Simulation summary

| formula | symmetry | case | measured | functional | result |
|---|---|---|---|---|---|
| β-lead(II) oxide | - | - | - | rVV10 | lowest zone-center optical phonon frequency (negative if imaginary) 55.81 cm-1 |
| ordered Sc0.5Al0.5N | #141 | at 12 GPa | - | DFT (r2SCAN) | lowest zone-center optical phonon frequency (negative if imaginary) 192.6 cm-1 |
| SiGe | R3m | - | - | DFT (PBEsol) | lowest zone-center optical phonon frequency (negative if imaginary) 44.68 cm-1; directionally averaged lattice thermal conductivity κL at 300 K 79.87 W/(m K); in-plane (⊥ c) lattice thermal conductivity at 300 K 88.20 W/(m K); phonon thermal conductivity along the c-axis at 300 K 63.20 W/(m K); average κL at 300 K (isotopically pure) 103.8 W/(m K) |
| α-magnesium chloride | #166 | +1.8% shear strain between [1-100] and [11-20] | - | SevenNet-l3i5+D3(BJ) (machine-learned potential) | lowest zone-center optical phonon frequency (negative if imaginary) 151.8 cm-1 |
| Cs3F2Cl | P-3m1 | - | - | DFT (PBEsol) | lowest zone-center optical phonon frequency (negative if imaginary) 38.96 cm-1; mean high-frequency relative permittivity 2.508; n_avg (long-wavelength limit, mean over directions) 1.583; ne − no 0.015 |
| TaVIr2O8 | Immm | - | - | PET-OMat-S (machine-learned potential) | lowest zone-center optical phonon frequency (negative if imaginary) 107.8 cm-1 |
| ordered Si0.5Ge0.25Sn0.25 | #8 | -1.5% uniaxial strain along [010] | - | GFN1-xTB (tight binding) | lowest zone-center optical phonon frequency (negative if imaginary) -27.03 cm-1 |
| Be3ZnS2Se2 | #160 | - | - | DFT (PBEsol) | lowest zone-center optical phonon frequency (negative if imaginary) 58.88 cm-1; mean high-frequency relative permittivity 6.026; n_avg (long-wavelength limit, mean over directions) 2.455; ne − no 0.018 |
| CaMo2O4 | #141 | +1.2% uniaxial strain along [100] | - | DFT (r2SCAN) | lowest zone-center optical phonon frequency (negative if imaginary) -173.3 cm-1 |
| B19 TiPd | #51 | +1.2% biaxial strain in the (100) plane | - | DFT (r2SCAN) | lowest zone-center optical phonon frequency (negative if imaginary) 75.32 cm-1 |
| wurtzite cadmium selenide | #186 | -1% biaxial strain in the (10-10) plane | unstrained CdSe (P63mc): thermal conductivity 9 W/(m K) (295 K); unstrained CdSe (hexagonal, P63mc): thermal conductivity 6.9 W/(m K) (single crystal, along c); unstrained CdSe (hexagonal, point group 6mm, P63mc): thermal conductivity 6.2 W/(m K) (single crystal, in the basal plane, 293 K) | DFT (r2SCAN) | lowest zone-center optical phonon frequency (negative if imaginary) 32.56 cm-1; directionally averaged lattice thermal conductivity κL at 300 K 7.312 W/(m K); in-plane (⊥ c) lattice thermal conductivity at 300 K 7.209 W/(m K); phonon thermal conductivity along the c-axis at 300 K 7.519 W/(m K); average κL at 300 K (isotopically pure) 7.490 W/(m K) |
| tin (Sn) | #63 | - | Sn (β (white tin), I41/amd): thermal conductivity 0.64 W/(cm K) | DFT (r2SCAN) | lowest zone-center optical phonon frequency (negative if imaginary) 18.37 cm-1; directionally averaged lattice thermal conductivity κL at 300 K 7.749 W/(m K); average κL at 300 K (isotopically pure) 7.961 W/(m K) |
| Ag2NaInBr4 | #10 | on the lattice of K2NaInBr4 | - | DFT (PBEsol) | lowest zone-center optical phonon frequency (negative if imaginary) -58.87 cm-1 |
| TiTaGaC | #164 | +1.5% biaxial strain in the (0001) plane | - | DFT (r2SCAN) | lowest zone-center optical phonon frequency (negative if imaginary) 77.99 cm-1 |
| NiPtPd8Bi2 | #12 | - | - | PET-MAD-S 1.6 (machine-learned potential) | lowest zone-center optical phonon frequency (negative if imaginary) 62.99 cm-1 |
| TiNbGaAl | #47 | +2% biaxial strain in the (100) plane, other dimensions held | - | PET-OMat-S (machine-learned potential) | lowest zone-center optical phonon frequency (negative if imaginary) 149.5 cm-1 |
| SnCl3 | #12 | - | - | rVV10 | lowest zone-center optical phonon frequency (negative if imaginary) 30.27 cm-1 |
| Fr2NbSeCl5 | #107 | -3% uniaxial strain along [001] | - | DFT (r2SCAN) | lowest zone-center optical phonon frequency (negative if imaginary) 34.94 cm-1; mean high-frequency relative permittivity 3.252; n_avg (long-wavelength limit, mean over directions) 1.803 |
| Zr2MgIn | #65 | - | - | PET-OMAD-S (machine-learned potential) | lowest zone-center optical phonon frequency (negative if imaginary) 69.36 cm-1 |
| ordered Ga0.4Al0.6P0.2Sb0.8 | #160 | - | - | PET-OMat-S (machine-learned potential) | lowest zone-center optical phonon frequency (negative if imaginary) 36.83 cm-1 |
| Ga2GeSe | #122 | at 8 GPa | - | hybrid DFT (HSE06) | lowest zone-center optical phonon frequency (negative if imaginary) 55.74 cm-1 |
| Sr3CaBr8 | I4/mmm | -1.5% uniaxial strain along [001] | - | PET-MAD-S 1.6 (machine-learned potential) | lowest zone-center optical phonon frequency (negative if imaginary) 13.33 cm-1 |
| Cu2ZnSiS2Se2 | #42 | - | - | PET-MAD-S 1.6 (machine-learned potential) | lowest zone-center optical phonon frequency (negative if imaginary) 65.28 cm-1; directionally averaged lattice thermal conductivity κL at 300 K 4.658 W/(m K); average κL at 300 K (isotopically pure) 4.726 W/(m K) |
| Cd4Zn2Se2Te3S | #1 | -1% biaxial strain in the (100) plane | - | hybrid DFT (HSE06) | lowest zone-center optical phonon frequency (negative if imaginary) 36.91 cm-1 |